DFT results

a learned potential, on a structure that the potential relaxed and DFT didn't run on FeMnSi (space group P6_3/mcm) finished: volume of the MLFF-optimized structure without DFT optimization = 11.86 Å³ per atom, ΔEf with both energy and relaxation from an ML potential instead of DFT = -0.179 eV per atom, MLP-predicted formation energy with respect to competing phases for a structure relaxed by the MLP only, without DFT = 138 meV per atom
r2SCAN meta-GGA run on Sr3Ir2O9 (space group R-3) finished: enthalpy of formation = -1.86 eV per atom
r2SCAN meta-GGA run on B2 ZnY (space group Pm-3m) finished: crystal density = 5.65 g/cm3, energy above the convex hull of competing phases = -22 meV per atom, cohesive energy Ec = 3.18 eV per atom, electronic DOS g(EF) = 0.95 per eV per atom
r2SCAN meta-GGA run on Al2CS (space group C222) finished: volume per atom = 15.2 Å³ per atom
r2SCAN meta-GGA run on VCuKRbSe4 (space group F222) finished: enthalpy of formation = -1.07 eV per atom
an estimate of Ce³⁺'s light (PBEsol ΔSCF and a learned potential's force constants) run on Ba4SrH4(CN2)3 (space group Pba2) finished: estimated Stokes shift of the Ce³⁺ emission = 0.62 eV, estimated bandwidth of each component of the Ce³⁺ emission doublet at 300 K = 385 meV
r2SCAN meta-GGA run on Hg2Ag3Sc(110) (space group C2/m) (remark: perhaps lowered by a distortion) finished: γ_surf = 1.00 J m-2
r2SCAN meta-GGA run on IrNi3S8 (space group P-3m1) finished: bulk modulus B = 54 GPa
HSE06 hybrid DFT run on Zr2O3Te (space group Pcca) finished: theoretical min. direct gap = 1.74 eV
r2SCAN meta-GGA run on Zr2MgN (space group R-3m) finished: crystal density = 5.08 g/cm3, energy above the convex hull of competing phases = 62 meV per atom, cohesive energy Ec = 5.44 eV per atom, electronic DOS g(EF) = 0.67 per eV per atom
r2SCAN meta-GGA run on BePr2Li4SiO8(101) (space group P-42m) (remark: perhaps lowered by a distortion) finished: γ_surf = 1.10 J m-2
r2SCAN+rVV10 run on Ti2CBi (space group R-3m) finished: bulk modulus B = 122 GPa